With HSE06, we obtain for Cu-site Re in chalcopyrite CuBS2 (1 in every 8 substituted) (remark: doubtful: a missing or small moment may come from starting with too little spin, or none) a calculated widest gap near the Fermi level of 0.897 eV, a calculated gap between filled and empty levels of 0.000 eV, a net spin moment of the cell of 0.000 μB and a largest spin moment on one atom of 0.000 μB. In experiments on CuBS2 (I-42d), the optical gap is 3.61 eV (at an unstated temperature, by diffuse reflectance, on a powder). Calculations on Cl substituting for I (site 3 of 3) in CuInBrI3 [P1] (1 in 15) with DD-RSH-CAM yield a calculated widest gap near the Fermi level of 4.246 eV and a calculated gap between filled and empty levels of 4.246 eV. With HSE06, we obtain for Al substituting for Ga (site 3 of 4) in Ga6PAs5 [Pmm2] (1 in 12) a calculated widest gap near the Fermi level of 1.696 eV and a calculated gap between filled and empty levels of 1.696 eV. Calculations on a neutral Ti vacancy in TiMnO4 [P21/c] (36-atom cell) with DD-PBE0 (remark: doubtful) yield a calculated widest gap near the Fermi level of 0.359 eV. With HSE06, we obtain for a neutral Te vacancy (next to 3 Cd and 1 Zn) in Cd2SnZn2Te5 [Cm] (30-atom cell) a calculated widest gap near the Fermi level of 1.136 eV and a calculated gap between filled and empty levels of 1.136 eV. Calculations on In-site Pb (site 1 of 3) in orthorhombic In3GaAl3P7 [No. 44] (1 in every 6 substituted) with r²SCAN yield a calculated widest gap near the Fermi level of 0.786 eV and a calculated gap between filled and empty levels of 0.000 eV. With HSE06, we obtain for Se-site As (site 3 of 3) in trigonal Mg3Zn5S5Se3 [No. 156] (1 in every 12 substituted) a calculated widest gap near the Fermi level of 2.121 eV and a calculated gap between filled and empty levels of 0.000 eV. With r2SCAN+SOC, we obtain for beta-tellurium trioxide a calculated widest gap near the Fermi level of 1.943 eV and a calculated gap between filled and empty levels of 1.943 eV. Experiment gives TeO3 (R-3c) a band gap of 3.25 eV (VF3-type rhombohedral (phase I, beta-TeO3), powder).